Within DFT-LDA, In replacing Si (In_{Si}) in A15 trimolybdenum silicide in Pm-3n, cubic (with 12.5% indium) is found to have a density of states N(E) averaged over approximately EF ± 0.4 eV of 0.490 states/eV per atom. Within DFT-LDA, Co3 Ga1 Sc2 in P6_3/mmc, hexagonal is found to have a density of states N(E) averaged over approximately EF ± 0.4 eV of 1.181 states/eV per atom, a spin polarization around the Fermi energy of -38.29 % and a largest on-site spin moment of 0.782 Bohr magnetons. Se replacing Te (Se_{Te}) (site 1 of 2) in Hg1 Pb5 Te6 in C2/m, monoclinic (1 of 24 replaced) was studied in GGA-PBEsol, where its calculated ε(lowest unoccupied) − ε(highest occupied) equals 0.000 eV. Within HSE, a (100) film of Au4 Ga1 Hf1 (thickness ≈ 7 Å, indexed as {110} in the underlying tetragonal cell, Ag substituted for the outermost Au) is found to have a vacuum work function of 4.63 eV. Within GGA-PBEsol, the (100) face of Ge2 Si1 in P2_1, monoclinic (d_slab = 11.7 Å, hydrogen termination) is found to have a surface energy referenced to the bulk and molecular H2 of 0.354 J m-2. Within HSE12, Ba2 O8 Sn3 in C2/m, monoclinic is found to have a me* of 0.37 m_e. The (11-20) surface of CsCaSbCl6 in P312 (14.0 Å film) was studied in GGA-PBEsol, where its electron affinity χ equals 3.45 eV. Cu replacing Mg (Cu_{Mg}) in Al2 Hf1 Mg1 in P4/mmm, tetragonal (1 of 8 replaced) was studied in r²SCAN, where its density of states N(E) averaged over approximately EF ± 0.4 eV equals 0.290 states/eV per atom. A neutral In-site vacancy (V_{In}) (site 2 of 3) in Al1 In5 P6 in C2, monoclinic (36-atom simulation cell, with respect to the elemental phases) was studied in r²SCAN, where its E_form equals 5.00 eV. The (101) face of Ga3 Nb4 V1 in I4/mcm, tetragonal (t_film = 4.4 Å) was studied in r²SCAN, where its surface energy equals 2.13 J m-2. The (100) face of As1 Au1 Sr1 in I4_1md, tetragonal (t_film = 8.8 Å) was studied in GGA-PBEsol, where its surface energy equals 0.86 J m-2. A neutral Li interstitial in BaVAsO6 in P312 (27-atom cell, from the pure elements) was studied in HSE (remark: doubtful: it includes the strain energy of another functional's geometry), where its E_form equals -2.33 eV. A neutral Ru antisite on the Co site (Ru_{Co}) (site 2 of 2) in Co3 Mo1 Ru4 in Cmm2, orthorhombic (32-atom simulation cell, with respect to the elemental phases) was studied in r²SCAN (remark: doubtful), where its E_form equals -0.55 eV. The (11-20) face of Ag1 O2 Tl1 in R-3m, rhombohedral (t_film = 3.4 Å) was studied in GGA-PBEsol, where its surface energy equals 0.50 J m-2. Within HSE, a neutral native Cu interstitial (Cu_{i}) in Ca1 Cu1 La1 Te3 in Cmcm, orthorhombic (supercell size: 36 atoms) is found to have a calculated largest Eg near the Fermi energy of 1.193 eV and a calculated ε(lowest unoccupied) − ε(highest occupied) of 0.000 eV. As2 Ba2 Ge1 in P2_1/c, monoclinic was studied in DFT-LDA, where its calculated largest Eg near the Fermi energy equals 0.532 eV and its calculated ε(lowest unoccupied) − ε(highest occupied) equals 0.532 eV. Within HSE, the (11-20) surface of InAl2PSb2 in P3m1 (10.7 Å film) is found to have a calculated minimum direct band gap of 1.442 eV. Within GGA-PBEsol, Cu replacing Mg (Cu_{Mg}) (site 1 of 3) in Ga2 Mg3 O8 Sn1 in Cm, monoclinic (1 of 6 replaced) is found to have a total spin moment per cell of 1 Bohr magnetons and a largest on-site spin moment of 0.617 Bohr magnetons. Within HSE, the (100) face of Cd5 S2 Se3 in C2, monoclinic (t_film = 9.5 Å) is found to have an IP of 6.29 eV. Pd1 Se4 Sn1 in C2/m, monoclinic was studied in HISS, where its calculated minimum direct band gap equals 1.158 eV and its hole eff. mass (directional harmonic avg.) equals 0.286 m_e. Cu replacing Mg (Cu_{Mg}) (4-fold site) in magnesium orthosilicate in Cmc2_1, orthorhombic (1 of 20 replaced) was studied in r²SCAN, where its total spin moment per cell equals 1 Bohr magnetons and its largest on-site spin moment equals 0.662 Bohr magnetons. A neutral Nb-site vacancy (V_{Nb}) in N2 Nb1 Y1 in Pnma, orthorhombic (supercell size: 32 atoms) was studied in OFR2, where its density of states N(E) averaged over approximately EF ± 0.4 eV equals 0.281 states/eV per atom. The (0001) surface of VRu3 in P63/mmc (4.2 Å film) was studied in HISS, where its calculated band-gap energy equals 0.00 eV. Cu4 Mg5 Rh1 in P4/mmm, tetragonal was studied in optB86b-vdW, where its density of states N(E) averaged over approximately EF ± 0.4 eV equals 0.318 states/eV per atom. The (010) face of Au1 V1 in P2_1/m, monoclinic (t_film = 5.5 Å) was studied in PBEsol+DMFT, where its calculated band-gap energy equals 0.00 eV. Within HSE, Cs2 Li2 O4 Ti1 in P-1, triclinic is found to have a calculated largest Eg near the Fermi energy of 5.586 eV and a calculated ε(lowest unoccupied) − ε(highest occupied) of 5.586 eV. The (100) face of Ga1 Pd2 Sn1 Sr1 in P4/nmm, tetragonal (t_film = 9.2 Å) was studied in r²SCAN, where its density of states N(E) averaged over approximately EF ± 0.2 eV equals 0.569 states/eV per atom. Hf replacing Ca (Hf_{Ca}) (10-fold site) in Ca3 O1 Si1 in Imma, orthorhombic (1 of 18 replaced) was studied in GAM (remark: doubtful), where its total spin moment per cell equals 0.366 Bohr magnetons and its largest on-site spin moment equals 0.099 Bohr magnetons. Within HSE12s, the (101) face of Al1 In4 Ti5 in P4/mmm, tetragonal (t_film = 8.7 Å) is found to have a density of states N(E) averaged over approximately EF ± 0.2 eV of 0.553 states/eV per atom. Within HSE, a neutral B antisite on the Ga site (B_{Ga}) in As2 B2 Ga1 N1 in P3m1, trigonal (supercell size: 54 atoms) is found to have a calculated largest Eg near the Fermi energy of 0.630 eV and a calculated ε(lowest unoccupied) − ε(highest occupied) of 0.630 eV. Cd2 Hg1 Mg1 Te4 in P3m1, trigonal was studied in HSE, where its cell length a equals 4.625 Å, its lattice parameter c equals 15.11 Å, its D_calc equals 5.697 g/cc, its mean distance to the closest neighbouring atom equals 2.827 Å and its minimum interatomic distance equals 2.807 Å. Within HSE, Cr replacing Ge (Cr_{Ge}) in orthorhombic copper germanate (1 of 6 replaced) (remark: not the ground state) is found to have a calculated largest Eg near the Fermi energy of 2.892 eV, a calculated ε(lowest unoccupied) − ε(highest occupied) of 2.892 eV, a total spin moment per cell of 7.999 Bohr magnetons and a largest on-site spin moment of 1.931 Bohr magnetons. Experiment gives undoped CuGeO3 (Pmma) an optical gap of 3.5 eV (roughly, at an unstated temperature, from the absorption edge).